Task: estimate the WC result for Cl at the S position (Cl_S) in lanthanum copper oxysulfide (LaCuOS) (P4/nmm, tetragonal) (on 1 of 8 sublattice sites).
Answer: calculated largest spacing between adjacent energy levels near the Fermi level 1.384 eV and calculated energy gap between occupied and unoccupied states 0.000 eV
In experiments on undoped LaCuOS (P4/nmm), the band gap is 3.1 eV (298 K).

Task: estimate the DFT (PBEsol) result for a (1 1 0)-oriented Al2 Co1 Cu1 surface (P4/mmm, tetragonal) (t_film = 6.1 Å).
Answer: WF 4.78 eV

Task: estimate the r2SCAN meta-GGA result for W at the Ti position (W_Ti) in Ir2 Ti1 Zn1 (Fm3̄m, cubic) (doped with 12.5% tungsten) (remark: doubtful).
Answer: density of states within about 0.4 eV of the Fermi energy 0.349 states/eV per atom

Task: estimate the PBE+D3(BJ) result for a sheet of bismuthinite (Bi2S3) (Pnma) (2 layers).
Answer: nearest-neighbor distance averaged over all atoms 2.652 angstrom, vertical height h between the lowest and highest atoms 10.77 angstrom and mean interlayer spacing ⟨d⟩ 5.680 angstrom

Task: estimate the MACE-MPA-0+D3(BJ) (machine-learned potential) result for GaIn3O6 (R3).
Answer: cell volume per atom 12.1 Å^3/atom

Q: What does DFT (PBE) give for a (0 1 0)-oriented As3 Ga2 In1 surface (Imm2, orthorhombic) (t_film = 6.2 Å)?
A: The electron affinity (EA) is 4.73 eV.

Q: What does SevenNet-l3i5 (machine-learned potential) give for O8 Sn1 Ti2 Zr1 (I4̄, tetragonal)?
A: The cell volume per atom is 11.0 Å^3/atom.

Q: What does DFT (PBE) give for a neutral Al-on-Sb antisite defect (Al_Sb) in Al2 P1 Sb1 (P4̄m2, tetragonal) (periodic cell with 32 atoms)?
A: The average nearest-neighbor outward relaxation at the defect site is -0.060 angstrom and the maximum displacement of a host atom from its unrelaxed position is 0.182 angstrom.

Task: estimate the DFT (PBEsol) result for a (1 0 0)-oriented Ge5 Si1 surface (I4̄m2, tetragonal) (4.0 Å thick hydrogen-passivated film).
Answer: electron affinity (EA) 3.04 eV

Task: estimate the PET-MAD-S 1.6 (machine-learned potential) result for Bi4 K1 Rb1 (I4̄m2, tetragonal) (remark: doubtful).
Answer: cell volume per atom 36.4 Å^3/atom

Task: estimate the MACE-MPA-0+D3(BJ) (machine-learned potential) result for S at the Se position (S_Se) in 1T-tin(IV) selenide (on 1 of 18 sublattice sites).
Answer: substitution energy E_sub -0.18 eV

Q: What does DFT (PBE) give for Ga at the Al position (Ga_Al) (6-fold site) in Al3 S4 (I4₁/amd, tetragonal) (on 1 of 12 sublattice sites) (remark: doubtful: it includes the strain energy of another functional's geometry)?
A: The substitution energy E_sub is 0.59 eV.

Task: estimate the DFT-LDA result for a neutral Cd vacancy (V_Cd) in spinel cadmium chromium selenide (Fd3̄m, cubic) (periodic cell with 28 atoms).
Answer: total spin moment per cell 22.01 μ_B and largest on-site spin moment 2.741 μ_B

Q: What does HSE06@PBE give for an atomically thin sheet of Ge4 S2 Se1 Te1 (Pm, monoclinic) (2-layer) (remark: doubtful)?
A: The electron affinity (EA) is 3.54 eV.

Q: What does MACE-MPA-0 (machine-learned potential) give for Co1 Pt2 Rh1 (C2/m, monoclinic)?
A: The bulk modulus B is 246 GPa.

Q: What does RPBE give for an atomically thin sheet of Bi2 Ge1 Te4 (R3m, rhombohedral) (number of layers: 1)?
A: The calculated minimum direct energy gap is 0.683 eV.
Measurements on bulk Bi2 Ge1 Te4 (trigonal, R-3m) find a band gap of 0.19 eV.

Task: estimate the DFT-LDA result for a (0 1 0)-oriented Bi2 Sb2 Se3 Te3 surface (Cm, monoclinic) (t_film = 6.3 Å).
Answer: ionisation energy 4.96 eV

Task: estimate the DFT (PBE) result for a (101̄0)-cut slab of tantalum hemicarbide (Ta₂C) (approximately 8 Å thick, with Nb on the outermost Ta sites).
Answer: nearest-neighbor distance averaged over all atoms 2.152 angstrom, vertical height h between the lowest and highest atoms 6.752 angstrom and nearest-neighbour distance from a substitution site to the rest of the slab 2.105 angstrom

Q: What does DFT (PBEsol) give for F4 Na1 Rb3 (Pm3̄m, cubic) (remark: doubtful: the cell and its end members may not have kept one structure)?
A: The NaF–RbF mixing energy (Fm3̄m endmembers as reference) is 83.80 meV per atom.

Q: What does DFT (PBEsol) give for a (0001)-oriented Mo3 W1 surface (R3̄m, rhombohedral) (t_film = 4.5 Å)?
A: The WF is 4.00 eV.

Q: What does PBEsol+D3 give for a (3 1 1) slab of strontium hexaboride (SrB₆) (Pm3̄m, cubic) (t_film = 6.3 Å) (remark: doubtful: it includes the strain energy of another functional's geometry)?
A: The surface energy is 2.79 J/m^2.

Task: estimate the DFT (PBEsol) result for the (11-20) surface of Al3P2As (P3m1) (9.8 Å film).
Answer: nearest-neighbor distance averaged over all atoms 2.362 angstrom, film thickness (nucleus to nucleus) 8.515 angstrom and shortest interatomic distance d_min 2.320 angstrom

Task: estimate the PW91 result for a (0 0 1)-oriented B1 hafnium mononitride surface (t_film = 9.1 Å).
Answer: WF 2.32 eV
In the lab, HfN (Fm-3m) shows a work function of 3.7 eV.

Q: What does r2SCAN meta-GGA give for a (0 0 1) slab of barium cuprate (BaCuO₂) (Cmcm, orthorhombic) (t_film = 4.0 Å)?
A: The electron affinity (EA) is 3.25 eV.

Task: estimate the revPBE result for a (101̄0)-oriented Ir1 Mo1 surface (R3̄m, rhombohedral) (t_film = 6.3 Å) (remark: doubtful: it includes the strain energy of another functional's geometry).
Answer: surface energy 2.81 J/m^2

Q: What does DFT-LDA give for a neutral Si vacancy (site 3 of 4) in TiTaSi4 (Amm2) (30-atom cell, from the pure elements) (remark: doubtful: it includes the strain energy of another functional's geometry)?
A: The energy of formation is 0.72 eV.

Q: What does DFT (PBEsol) give for orthorhombic nickel monosilicide (Pnma, orthorhombic)?
A: The lattice constant a is 5.095 angstrom, the b is 3.367 angstrom and the cell length c is 5.502 angstrom.
Measurements on it find a = 5.15, b = 3.35, c = 5.6 Å (powder, X-ray diffraction, on the paper's own axes).

Q: What does SCAN give for Li at the Mg position (Li_Mg) (next to 1 Ge and 3 Si) in Ge1 Mg4 Si1 (R3̄m, rhombohedral) (biaxial ε∥ = +1.6% in (0001) ({111} in cubic indices), 25% Li)?
A: The calculated largest spacing between adjacent energy levels near the Fermi level is 0.407 eV and the calculated energy gap between occupied and unoccupied states is 0.000 eV.

Q: What does DFT (PBEsol) give for a neutral Cu-on-Al antisite (site 3 of 3) in CuAl6 (C2/m) (35-atom cell, Al-rich)?
A: The energy of formation is 0.09 eV.

Task: estimate the PBE+D3(BJ) result for a neutral Se vacancy (V_Se) (site 1 of 4) in S1 Se1 Sn1 (P3m1, trigonal) (vs. pure elements, 36 atoms/cell).
Answer: energy of formation 1.30 eV

Task: estimate the DFT (PBEsol) result for a (1 0 0)-oriented Ge2 Si2 Ti1 Zr1 surface (C2, monoclinic) (t_film = 6.6 Å).
Answer: nearest-neighbor distance averaged over all atoms 2.599 angstrom, film thickness (nucleus to nucleus) 4.531 angstrom and shortest interatomic distance d_min 2.507 angstrom

Q: What does DFT (PBE) give for Cr at the Al position (Cr_Al) in B2 nickel monoaluminide (Pm3̄m, cubic) (on 1 of 16 sublattice sites)?
A: The substitution energy E_sub is 1.55 eV.